Calculated properties

When YCrO4 (I41/amd) is measured, the volume is 13.17 Å³/atom (diffraction). According to r2SCAN, scheelite-type YCrO₄ has a cell volume per atom of 12 A^3/atom.

At the r2SCAN level, Ba₂₄MnZr₅O₃₆ [P-3, no. 147] shows a cell volume per atom of 18 A^3/atom.

According to r2SCAN, Fe₆₄GeSi₆₃ [Pm-3m, no. 221] (no spin) has a cell volume per atom of 10 A^3/atom.

According to r2SCAN, Ni3Si4 [Pnma] has a cell volume per atom of 12 A^3/atom.

According to r2SCAN, LiBa₄B₃N₆ [Im-3m, no. 229] has a cell volume per atom of 17 A^3/atom.

Experiment gives TiO2 (Pbca) a volume of 10.72 Å³/atom (diffraction). According to HSE06, brookite TiO₂ has a cell volume per atom of 11 A^3/atom.

When ZnTe (P63mc) is measured, the volume is 27.59 Å³/atom (diffraction). At the r2SCAN level, hexagonal ZnTe [P6₃mc, no. 186] shows a cell volume per atom of 29 A^3/atom.

According to r2SCAN, Zn2GeSiN4 [P21] has a cell volume per atom of 11 A^3/atom.

According to r2SCAN+rVV10, FeZrF6 [R-3] has a cell volume per atom of 14 A^3/atom.

Measurements on HgAs2O6 (P-31m) find a volume of 11.28 Å³/atom (293 K, diffraction). According to r2SCAN+rVV10, HgAs2O6 [P-31m] has a cell volume per atom of 11 A^3/atom.

At the r2SCANh level, orthorhombic MgSnN₂ shows a cell volume per atom of 14 A^3/atom.

According to r2SCAN+rVV10, Cs₂Cu₂SnTe₄ [Ibam, no. 72] has a cell volume per atom of 34 A^3/atom.

At the HSE06 level, SrAg₂GeS₄ [I222, no. 23] shows a cell volume per atom of 23 A^3/atom.

According to r2SCAN+U+rVV10, NiFe2O4 [P4122] has a cell volume per atom of 10 A^3/atom.

In experiments on Na2Cu4S3 (C2/m), the volume is 16.50 Å³/atom (diffraction). At the r2SCAN level, Na2Cu4S3 [C2/m] shows a cell volume per atom of 16 A^3/atom.

As measured, Na2In2SiS6 (Cc) has a volume of 24.43 Å³/atom (293 K, diffraction). At the r2SCAN level, Na₂In₂SiS₆ [Cc, no. 9] shows a cell volume per atom of 25 A^3/atom.